First-principles data

According to DFT-r2SCAN, an atomically thin sheet of Bi₂SeTe₂ (remark: without LO-TO splitting) has a highest Γ-point phonon frequency of 161 1/cm.
At the DFT-PBEsol level, AgAuBr₂ in R3m, #160 (remark: without LO-TO splitting) shows a highest Γ-point phonon frequency of 132 1/cm.
At the DFT-PBEsol level, anatase-type O₂Sn (-3% uniaxial strain along [110]) (remark: without LO-TO splitting) shows a highest Γ-point phonon frequency of 744 1/cm. In the lab, unstrained O2Sn (rutile, P42/mnm) shows a highest zone-centre phonon of 782 cm⁻¹ (single crystal, B2g, Raman active).
According to DFT-PBE, AsCCsY₂ in P4mm, #99 (remark: without LO-TO splitting) has a highest Γ-point phonon frequency of 349 1/cm.
According to DFT-PBEsol, IrPtSi₂ in Pmm2, #25 (remark: without LO-TO splitting) has a highest Γ-point phonon frequency of 385 1/cm.
At the DFT-PBE level, Ba2ZrTiO6 in Amm2 (on the lattice of Pb2ZrTiO6) (remark: without LO-TO splitting) shows a highest Γ-point phonon frequency of 725 1/cm.
At the PBE+D3(BJ) level, Cl₄Hf in P2/c, #13 (+2% uniaxial strain along [100], other dimensions held) (remark: without LO-TO splitting) shows a highest Γ-point phonon frequency of 383 1/cm.
At the DFT-PBE level, PdS in P4₂/mmc, #131 (remark: without LO-TO splitting) shows a highest Γ-point phonon frequency of 388 1/cm. Measurements on PdS (tetragonal PdS, P42/m) find a highest zone-centre phonon of 400.1 cm⁻¹ (ceramic, 10 K, Raman scattering).
According to r2SCAN+D3(BJ)-ATM, ordered In₀.₂₅Sc₀.₇₅N in Pmm2, #25 (remark: without LO-TO splitting) has a highest Γ-point phonon frequency of 616 1/cm.
At the DFT-PBE level, NbP in P6̄m2, #187 (remark: without LO-TO splitting) shows a highest Γ-point phonon frequency of 360 1/cm. Experimentally, NbP (I41md) has a highest zone-centre phonon of 391 cm⁻¹ (single crystal, Raman at room temperature).
According to MACE-MPA-0 (machine-learned potential), Nb₂NiPtSi₂ in P2₁/m, #11 (remark: without LO-TO splitting) has a highest Γ-point phonon frequency of 367 1/cm.
At the DFT-PBEsol level, half-Heusler NiSnZr (-2% biaxial strain in the (001) plane) (remark: without LO-TO splitting) shows a highest Γ-point phonon frequency of 243 1/cm.